Q: What does r2SCAN meta-GGA give for Nb5NiRu6 (space group Immm, orthorhombic)?
A: The permittivity at 633 nm (ε1) is 12 and the permittivity at 633 nm (ε2) is 38.

Task: estimate the r2SCAN meta-GGA result for Ca4PtAg3 (space group P4/mmm, tetragonal).
Answer: width of hyperbolic range 0.00 eV and mean interband ε2 from 800 to 2500 nm 11

Q: What does r2SCAN+rVV10 give for Ag2TeSe2S (space group Cc, monoclinic)?
A: The electrons per atom (filled shells, Ag 4d) is 9.8, the band centre from the valence band top (filled shells, Ag 4d) is -3.64 eV, the electrons per atom (filled shells, Te 5s) is 1.9, the band centre from the valence band top (filled shells, Te 5s) is -12.34 eV, the electrons per atom (filled shells, Te 5p) is 3.3 and the electrons per atom (filled shells, Se 4p) is 4.6.

Q: What does r2SCAN meta-GGA give for PtAu(SO4)2 (space group C2/m, monoclinic)?
A: The mean Bader charge (Pt) is 1.56 e, the mean Bader charge (Au) is 0.67 e, the mean Bader charge (S) is 4.05 e and the mean Bader charge (O) is -1.29 e.

Q: What does r2SCAN meta-GGA give for CaPd2InGa (space group P4/nmm, tetragonal)?
A: The electrons per atom (filled shells, Ga 4s) is 1.3, the band centre from the Fermi level (filled shells, Ga 4s) is -6.67 eV, the electrons per atom (filled shells, Ga 4p) is 2.4 and the band centre from the Fermi level (filled shells, Ga 4p) is -2.80 eV.

Q: What does r2SCAN meta-GGA give for CuAu3 (space group P4/mmm)?
A: The volume is 16 Å³ per atom.
Experiment gives CuAu3 (Pm-3m) a volume of 15.76 Å³/atom (diffraction).

Task: estimate the r2SCAN+U result for NiRhO4 (space group Cmmm, orthorhombic).
Answer: unscreened plasma energy of free electrons 3.02 eV, least unscreened plasma energy over polarisations 2.07 eV, lowest plasmon 9.85 eV, plasmonic quality −ε1/ε2 at 633 nm 0.42, sunlight absorbed by an opaque piece 53 % and daylight through a 10 nm film 52 %

Q: What does r2SCAN meta-GGA give for K3AgMg2F9 (space group C2/m, monoclinic)?
A: The computed least direct gap is 0.74 eV.

Task: estimate the r2SCAN meta-GGA result for IrInGe (space group Pnma, orthorhombic).
Answer: interband ε2 (0.5 eV) 74, interband ε2 (0.75 eV) 49, interband ε2 (1 eV) 32, interband ε2 (1.25 eV) 26, interband ε2 (1.5 eV) 20 and interband ε2 (2 eV) 15

Task: estimate the r2SCAN+rVV10 result for Ba3GaAs3 (space group Pnma, orthorhombic).
Answer: band centre from the valence band top (filled shells, As 4s) -9.57 eV, electrons per atom (filled shells, As 4p) 4.5 and band centre from the valence band top (filled shells, As 4p) -1.36 eV

Q: What does r2SCAN meta-GGA give for Ba6Ga5 (space group Immm, orthorhombic)?
A: The electrons per atom (filled shells, Ba 5p) is 5.9, the band centre from the Fermi level (filled shells, Ba 5p) is -14.17 eV, the electrons per atom (filled shells, Ga 4s) is 1.7, the band centre from the Fermi level (filled shells, Ga 4s) is -5.59 eV, the electrons per atom (filled shells, Ga 4p) is 2.7 and the band centre from the Fermi level (filled shells, Ga 4p) is -1.09 eV.

Task: estimate the r2SCAN+rVV10 result for PrICl2 (space group P2_1/m, monoclinic).
Answer: energy of formation -2.4 eV per atom

Q: What does r2SCAN+rVV10 give for C20H18Cl4N8Pd2 (space group P-1, triclinic)?
A: The mean Bader basin volume (Pd) is 19.0 Å³, the mean Bader basin volume (C) is 10.5 Å³, the mean Bader basin volume (N) is 10.5 Å³, the mean Bader basin volume (H) is 5.8 Å³ and the mean Bader basin volume (Cl) is 31.6 Å³.

Task: estimate the r2SCAN meta-GGA result for Sc3Mg3IrGe2 (space group P-62m, hexagonal).
Answer: electrons per atom (filled shells, Sc 3d) 1.9, band centre from the Fermi level (filled shells, Sc 3d) -1.69 eV, electrons per atom (filled shells, Ir 5d) 8.5, band centre from the Fermi level (filled shells, Ir 5d) -2.30 eV, electrons per atom (filled shells, Ge 4s) 1.5 and band centre from the Fermi level (filled shells, Ge 4s) -8.63 eV

Q: What does r2SCAN meta-GGA give for KRaGdWO6 (space group F-43m, cubic)?
A: The net moment is 0.7 μB per atom.

Q: What does r2SCAN+rVV10 give for InHfS2 (space group P3m1, trigonal)?
A: The states at the Fermi level per eV per atom of its element (In 5s) is 0.11, the states at the Fermi level per eV per atom of its element (In 5p) is 0.52, the states at the Fermi level per eV per atom of its element (Hf 5d) is 0.73 and the states at the Fermi level per eV per atom of its element (S 3p) is 0.098.

Task: estimate the r2SCAN meta-GGA result for M-niobium(V) oxide (space group I4/mmm, tetragonal).
Answer: electrons per atom (filled shells, Nb 4d) 2.5, band centre from the valence band top (filled shells, Nb 4d) -3.86 eV, electrons per atom (filled shells, O 2p) 4.8 and band centre from the valence band top (filled shells, O 2p) -2.67 eV

Task: estimate the r2SCAN+rVV10 result for Sr6In2NF (space group Fm-3m, cubic).
Answer: states at the Fermi level 0.34 per eV per atom

Task: estimate the r2SCAN meta-GGA result for TlRuOsO6 (space group Ima2, orthorhombic).
Answer: net moment 0.0 μB per atom

Task: estimate the r2SCAN meta-GGA result for YCuGa6 (space group P4/mmm, tetragonal).
Answer: wavelength (dip in reflectance) 560 nm and reflectance (dip in reflectance) 61 %

Task: estimate the r2SCAN meta-GGA result for SrPdNpO6 (space group P-31c, trigonal).
Answer: electrons per atom (filled shells, O 2p) 4.7 and band centre from the valence band top (filled shells, O 2p) -2.77 eV

Task: estimate the r2SCAN meta-GGA result for Y3Ge5 (space group Fdd2).
Answer: mean Bader basin volume (Y) 16.2 Å³ and mean Bader basin volume (Ge) 24.7 Å³

Task: estimate the r2SCAN+rVV10 shifted to the HSE06 gap result for C15H13N3 (space group P2_1, monoclinic).
Answer: refractive index at 589 nm (at 19° from a) 1.75, refractive index at 589 nm (along b) 1.89 and refractive index at 589 nm (at 29° from c) 1.92

Task: estimate the r2SCAN meta-GGA result for Zr2FePt3Si4 (space group P-4m2, tetragonal).
Answer: states at Fermi level with spin-orbit coupling 0.20 per eV per atom and cohesive energy with spin-orbit coupling 5.87 eV/atom